Simulation summary

1. tetragonal Ga₄SnSb₂Se [I4̄2m], Te at the Sb position (Te_Sb), 1 in every 8 substituted: MS0 (remark: doubtful: it includes the strain energy of another functional's geometry) energy of substitution 0.11 eV
2. Sn5Ge3Si4 [P3m1]: GFN1-xTB (tight binding) polycrystalline shear modulus in the Voigt-Reuss-Hill approximation 23.32 GPa, Young's modulus (Voigt–Reuss–Hill average) 62.15 GPa, elastic modulus C11 93.16 GPa, elastic modulus C12 41.17 GPa, elastic modulus C13 41.85 GPa, elastic modulus C33 126.1 GPa
3. tetragonal Ba₃Mg₂(110) surface [P4/mmm], thickness t = 12.1 Å: DFT-PBEsol DOS within ~0.2 eV of E_F 1.263 states/eV per atom
4. chalcopyrite AGS, Ni at the Ag position (Ni_Ag), 1 in every 8 substituted: DFT-HSE06 a-axis length 5.727 Å, unit-cell parameter c 10.42 Å, mean dopant–neighbour distance over the 4 closest atoms 2.382 Å, atomic volume change ΔΩ/Ω_0 -1.885 %
5. tetragonal TaAu(110) surface [P4/mmm], thickness t = 12.2 Å: DFT-HSE06 work function 4.35 eV
6. chalcopyrite cadmium silicon arsenide: DFT-HSE06 computed widest band gap in the vicinity of the Fermi level 1.505 eV, computed occupied-unoccupied gap 1.505 eV [measured: band gap 1.55 eV]
7. orthorhombic MgZn₂CrN₄ [Pmn2₁], Ga at the Zn position (Ga_Zn), 1 in every 8 substituted: DFT-HSE06 computed occupied-unoccupied gap 1.270 eV, net spin magnetisation per cell 1 μ_B, largest atomic spin magnetic moment 0.890 μ_B
8. Hf2Zn3In [Fmmm], neutral In-on-Hf antisite (next to 2 Hf, 2 In and 10 Zn), 36-atom cell: DFT-r2SCAN DOS within ~0.4 eV of E_F 0.412 states/eV per atom
9. Cd2Zn2S3Se [R3m], Sb substituting for Cd (site 1 of 2), 1 in 8: DFT (LDA) (remark: doubtful: it includes the strain energy of another functional's geometry) energy of substitution 2.78 eV
10. tetragonal MgLa₃Al₂ [P4/mmm], Ni at the Al position (Ni_Al), 1 in every 8 substituted: OFR2 (remark: doubtful: it includes the strain energy of another functional's geometry) energy of substitution 0.50 eV
11. monoclinic ordered Sr₀.₅Ca₀.₅Ni₂F₆ [C2/m]: TM heat of formation -2.60 eV/atom
12. orthorhombic BaMgSi [Pnma]: LAK (remark: doubtful: it includes the strain energy of another functional's geometry) heat of formation -0.33 eV/atom